Compound; Symmetry; Case; Functional; Remark; Ionization potential (IP) [eV]; lab value
Cd₂ZnS₂Se; I4̄m2; (100) surface plane, 8.1 Å film; GGA-PBEsol; -; 5.72; -
Zn₂SiO₄; Pbam; (010) surface plane, 9.4 Å film; GGA-PBEsol; -; 5.69; -
In2SeS; Cm; sheet, 1 layer; vdW-DF-cx; -; 6.10; -
Na2CoGaO4; C2/m; (010) surface, 5.9 Å film; vdW-DF-cx; -; 3.32; -
β-Si3N4; P63/m; (0001) surface, 7.3 Å film; GGA-PBEsol; -; 5.83; -
orthorhombic ZnSb; Pbca; (010) surface plane, 7.8 Å film; LDA; -; 4.83; -
CaAl₂Si₂; -; film with its surfaces parallel to the (112̄0) planes, about 8 Å thick, with Sr for the outermost Ca; HSE06; -; 3.69; -
Al6AsP2Sb3; Cm; (010) surface, 18.6 Å film; r²SCAN; -; 4.95; -
HfZr2S6; P-3m1; (10-10) surface, 8.1 Å film; r²SCAN; -; 6.75; -
wurtzite InN; P6₃mc; (101̄0) surface plane, 9.3 Å film; GGA-PBE; -; 5.13; -
In₂TeS; -; 2D sheet; GGA-PBEsol; doubtful; 5.07; -
Ga₃AlP₂As₂; Cm; (010) surface plane, 4.0 Å film; PBEsol+D3; -; 5.47; -
zinc-blende InSb; F-43m; (110) surface, 7.0 Å film; revTPSS; -; 4.63; ionisation energy 4.77 eV (single crystal, (110) face, photoelectric threshold)
YNbO₄; P2/c; (001) surface plane, 7.9 Å film; SCAN; -; 7.52; -
GeAsSe; -; gallium incorporated on the germanium sublattice (Ga_Ge) (site 1 of 2) in a sheet, 25% Ga; r²SCAN; doubtful; 5.76; -
YScInN₃; I4mm; (110) surface plane, 7.1 Å film; GGA-PBE; -; 3.72; -
wurtzite AlAs; P63mc; (11-20) surface, 10.0 Å film; r²SCAN; -; 5.74; AlAs (F-43m): ionisation energy 6 eV
Mg₃ZnO₄; P4/mmm; (110) surface plane, 8.5 Å film; GGA-PBE; -; 4.64; -
CdNi₂Br₆; C2/m; 2D sheet, 1 layer; LDA; -; 6.23; -
NaAuTe; P6₃/mmc; (112̄0) surface plane, 9.4 Å film; GGA-PBE; -; 5.15; -
Sn₃S₂Se₄; Cm; 2D sheet, 2 layers; LDA; doubtful; 5.91; -
zinc-blende SiGe; F-43m; (110) surface, 7.9 Å film, hydrogen-capped; WC; -; 4.48; -
Al5InP3As3; Cm; (010) surface, 17.9 Å film; HSE06@PBE; -; 5.70; -
SrHBr; P4/nmm; (100) surface, 12.5 Å film; r²SCAN; -; 5.45; -
In2GaAs2Sb; Imm2; (010) surface, 13.1 Å film; HSE06; -; 4.94; -
PbAs₂O₆; P3̄1m; (112̄0) surface plane, 7.5 Å film; HSE06; -; 8.34; -
ilmenite-type MgGeO3; R-3; (0001) surface, 18.3 Å film; HSEsol; -; 7.15; -
TiO2(B); C2/m; (001) surface, 18.8 Å film; GGA-PBEsol; doubtful: the k-points may have missed a band edge, or a crossing of bands; 7.01; TiO2 (P42/mnm): ionisation energy 7.36 eV (single crystal, (001) face, photoelectron spectroscopy)
In₂AsSb; Pmn2₁; (100) surface plane, 9.1 Å film; rev-vdW-DF2; -; 4.88; -
Sn₂GeSTe₂; P3m1; (112̄0) surface plane, 6.3 Å film; HSE06; -; 4.69; -
epsilon-GaTe; P-6m2; sheet, 2 layers; PBE+rVV10L; doubtful; 4.84; GaTe (C2/m): ionisation energy 4.95 eV
LiAg₂Br₃; Cmmm; (010) surface plane, 8.4 Å film; WC; -; 5.03; -